Simulation summary

[EAM (force field)] MoTi4 in C2/m, no. 12 (remark: without LO-TO splitting): highest phonon wavenumber at q = 0 (without LO–TO splitting) = 294 cm^-1
[B3LYP] Ga5P2As2Sb in I-4m2, no. 119: calculated E_gap = 1.52 eV
[r2SCAN] SnInZnMg in P3m1, no. 156: electronic DOS in a window of about ±0.2 eV centered on the Fermi energy = 0.377 states/eV per atom, avg. Fermi velocity vF = 8.991 10⁵ m/s, polarization-averaged intraband plasma energy = 6.495 eV, bare in-plane plasma frequency ωp,ab = 6.055 eV, Drude plasma frequency for light polarized along c = 7.298 eV, orientation-averaged ρλ product = 12.57 10⁻¹⁶ Ω m²
[SevenNet-l3i5 (machine-learned potential)] RuLiF6 in R-3, no. 148 (remark: without LO-TO splitting): highest phonon wavenumber at q = 0 (without LO–TO splitting) = 633 cm^-1
[HISS] Al2B3N4As in Imm2, no. 44: calculated smallest direct gap = 1.825 eV
[vdW-DF3-opt1] BiAsSe3 in R3m, at 2 GPa: calculated smallest direct gap = 0.322 eV
[PET-OMat-S (machine-learned potential)] PtCuAl in Imm2: B0 = 164 GPa
[SG4] tetragonal PtS: volume = 18.2 Å3/atom [measured: volume 18.36 Å³/atom (diffraction)]
[HSE06] MoRu2 in I4/mmm: calculated E_gap = 0.00 eV
[r2SCAN+rVV10] W4HfS10 in C2/m, no. 12: heat of formation = -0.98 eV per atom
[HSE06] ZnRhPtTa in I-4m2, no. 119: calculated E_gap = 0.00 eV
[optB86b-vdW] Ni2PtAl3 in Cmmm, on the lattice of Ni2CuAl3: calculated E_gap = 0.00 eV
[HSE06] Ti4PtCu in P4/mmm, on the lattice of Ti4PtAg: lowest optical-branch frequency at the BZ center (negative for an imaginary mode) = 89.76 cm^-1
[r2SCAN] La3KCs2Te3Se3 in P1, no. 1: directionally averaged hole effective mass (harmonic mean) = 0.709 m_0, maximum phonon frequency at Γ (simulation cell) = 155.0 cm^-1, formation energy referenced to the C2/m phases of Cs2KLa3Te6 and Cs2KLa3Se6 = 7.160 meV per atom
[HSE06] Ba2N2Cl in C2/c, no. 15: heat of formation = -1.23 eV per atom
[r2SCAN] AlNiFeTi in F-43m, no. 216: unit-cell edge length a = 5.838 angstrom, calculated density = 6.322 g/cm³, average nearest-neighbor distance ⟨dNN⟩ = 2.528 angstrom
[rev-vdW-DF2] ZnSnS2 in R3m, no. 160: electron effective mass m* = 0.47 m_0
[PBEsol] SrSiAs2 in I-42d, no. 122: B0 = 49 GPa
[PBEsol] Ca3SSe2 in P-3m1, no. 164: heat of formation = -2.10 eV per atom
[PET-OMat-S (machine-learned potential)] AlInCu2Ag2Ti2 in P-4m2, no. 115: B0 = 114 GPa
[r2SCAN+SOC] Zn4Cd2SeS5 in P1, no. 1, +3% uniaxial deformation along [001]: calculated E_gap = 1.88 eV
[rev-vdW-DF2] MgAuCaSi2 in I-4m2, no. 119: lowest optical-branch frequency at the BZ center (negative for an imaginary mode) = 94.31 cm^-1
[PBEsol] Y4SiSeS2 in P2/m, no. 10: intrinsic resistivity at 300 K = 21.9 uOhm cm
[r2SCAN+rVV10] TiSnHfSe6 in Cm, no. 8 (remark: doubtful: it includes the strain energy of another functional's geometry): heat of formation = -1.06 eV per atom
[PBEsol] Al2Ni4TiSc in P4/mmm, no. 123: volume = 12.9 Å3/atom
[PBEsol] Zn2CuMg in Cmmm, no. 65 (remark: doubtful: it relaxed to a cell whose proportions differ from the given one's by over 8%; without LO-TO splitting): highest phonon wavenumber at q = 0 (without LO–TO splitting) = 300 cm^-1
[r2SCAN] Al2B6N5P3 in P3m1, no. 156, (0001) plane strained biaxially by -3%: volume = 8.8 Å3/atom
[PBEsol] ZnPd4La in F-43m, no. 216: polarization-averaged intraband plasma energy = 3.986 eV, orientation-averaged ρλ product = 15.73 10⁻¹⁶ Ω m², Poisson's ratio from the Hill-averaged bulk and shear moduli = 0.401, speed of sound (longitudinal, polycrystalline) = 4.195 km s⁻¹, polycrystalline transverse sound velocity = 1.709 km s⁻¹, Debye temperature (elastic) = 221.3 K
[r2SCAN] Sc4SbTe4 in C2/m, -3% uniaxial strain along [001]: volume = 27.6 Å3/atom
[LAK] Na2SeS in P63mc, no. 186: electron effective mass m* = 0.45 m_0
[PBEsol] Lu2C3N6 in R32, no. 155, (10-10) plane strained biaxially by +2.25%, remaining dimensions unchanged (remark: without LO-TO splitting): highest phonon wavenumber at q = 0 (without LO–TO splitting) = 2022 cm^-1 [measured: unstrained Lu2C3N6 (R-3c): highest zone-centre phonon 2080 cm⁻¹ (infrared)]
[r2SCAN+D3(BJ)] Mo3TiS6Te2 in P3m1, no. 156: second-order elastic constant C33 = 55.48 GPa, second-order elastic constant C44 = 13.70 GPa, Poisson's ratio from the Hill-averaged bulk and shear moduli = 0.241